With PBE, we obtain for a freestanding sheet of Ga₄Te₂SeS (remark: doubtful) a conduction band minimum below the vacuum level of 4.00 eV.

With HSE06, we obtain for a freestanding sheet of tungsten sulfide (WS₃) [P4/ncc, #130] (2-layer) a calculated minimum direct energy gap of 1.628 eV.

With PBEsol, we obtain for a (110)-oriented surface of indium lead telluride (InPbTe₂) [P4/mmm, #123] (film 9.5 angstroms in thickness) a surface energy of 0.24 J/m2.

Calculations on Fe2Ni [Immm] with PBEsol yield a unit-cell edge length a of 2.493 Å, a cell length b of 3.402 Å and a lattice constant c of 7.788 Å.

With PBE, we obtain for S_N (next to 1 Cr and 3 Fe) in chromium iron nitride (CrFeN₂) [P3m1, #156] (with 12.5% sulfur) an electronic DOS in a window of about ±0.4 eV centered on the Fermi energy of 0.726 states/eV per atom, an electron spin polarization in an energy window around E_F of 12.53 %, a net μ_spin per cell of 5.609 μB and a maximum atom-resolved spin moment of 1.545 μB.

With LDA, we obtain for Va_As⁰ (next to 2 Al and 2 In) in ordered In₀.₂₅Al₀.₇₅As [P-4m2, #115] (32-atom supercell) (remark: doubtful) a net μ_spin per cell of 0.003 μB and a maximum atom-resolved spin moment of 0.000 μB.

With PBEsol, we obtain for lithium silver cobalt oxide (LiAgCo₂O₄) [C2/m, #12] a shortest interatomic distance d_min of 1.900 Å.

Calculations on BaSr2Ti2SnO9 [P3m1] with rigid-ion Morse (force field) (remark: doubtful: the cell and its end members may not have kept one structure) yield a mixing enthalpy with respect to P-3m1 BaSr₂Ti₃O₉ and P-3m1 BaSr₂Sn₃O₉ of -1.727 meV per atom.

Calculations on Va_Al⁰ in Ni-Al compound NiAl [R-3m, #166] (in-plane biaxial strain of +1.6%, (0001) orientation (pseudocubic {111}), 32-atom simulation cell, Al-rich growth conditions) with rev-vdW-DF2 (remark: doubtful: it includes the strain energy of another functional's geometry) yield an energy of formation of 2.07 eV.

With PBE, we obtain for a (10-10)-oriented surface of α-Zr (film 11.0 angstroms in thickness) (remark: doubtful: it includes the strain energy of another functional's geometry) a surface energy of 1.66 J/m2. Measurements on Zr (α (hcp), P63/mmc) find a mean surface energy of 1.9 J/m².

Calculations on the (100) surface of IrPtSi2 [Pmn21] (5.3 Å film) with PBEsol yield a surface energy of 2.14 J/m2.

Calculations on a (110)-oriented surface of chalcopyrite InCuSe₂ [I-42d, #122] (film 6.2 angstroms in thickness) with PBEsol+D3(BJ) yield an ionisation energy of 5.22 eV. Experiment gives InCuSe2 (I-42d) an ionisation energy of 5.65 eV (single crystal, (011) face, photoelectron spectroscopy).

With r²SCAN, we obtain for Sb_As⁰ (site 2 of 3) in Ga₂In₂As₃Sb [P1, #1] (pure-element reservoirs, 32-atom supercell) (remark: doubtful: it includes the strain energy of another functional's geometry) an energy of formation of 0.30 eV.

With PBEsol, we obtain for P substituting for S in pyrite-type OsS2 [Pa-3] (1 in 32) a substitution energy of 0.76 eV.

Calculations on Ge_Ga in a sheet of GaInSSe (1-in-9 replacement) with HSE06 (remark: doubtful: the k-mesh, or the interpolation on it, may be too coarse) yield a conduction band minimum below the vacuum level of 4.83 eV.

With HSE06, we obtain for tungsten oxide (WO₃) [P4/nmm, #129] a calculated band gap of 1.67 eV. Measurements on WO3 (P21/c) find a band gap of 2.6 eV (bulk).

With PW91, we obtain for a (100)-oriented surface of Ni-Fe compound Ni₃Fe [Pmmn, #59] (film 4.0 angstroms in thickness) a net magnetization of 1.23 Bohr magnetons per atom.

With PBE, we obtain for SnMg₂GeO₆ [R3, #146] a unit-cell edge length a of 5.180 Å and a lattice constant c of 14.02 Å.

With r²SCAN, we obtain for aluminum nitride (AlN) an incompressibility of 211 GPa. In experiments on it, the bulk modulus is 210 GPa (wurtzite, derived from measured elastic constants).

With SCAN, we obtain for Va_Si⁰ (3-fold site) in Ge₅Si₂C₅ [Pm, #6] (pure-element reservoirs, 24-atom supercell) (remark: doubtful: it includes the strain energy of another functional's geometry) an energy of formation of 1.03 eV.

With PET-MAD-S 1.6 (machine-learned potential), we obtain for Al4AsPSb2 [P-42m] a V/N of 25.4 A^3/atom.

Calculations on Mg substituting for Ag (site 1 of 2) in Ag2Cu3Se4 [P-43m] (1 in 8) with PBEsol yield a unit-cell edge length a of 5.739 Å, an average distance from the impurity site to the 4 nearest atoms of 2.443 Å and a relative change in volume per atom of -0.019 %.

With PBE, we obtain for Mo₃CP₂ [R32, #155] an electronic DOS in a window of about ±0.4 eV centered on the Fermi energy of 0.434 states/eV per atom.

With PBE, we obtain for a (010) surface slab of ordered PtGe₀.₅Si₀.₅ (~12 Å thick, indexed on the ordered crystal's axes, outermost Ge replaced by Sn) an electron work function of 4.43 eV.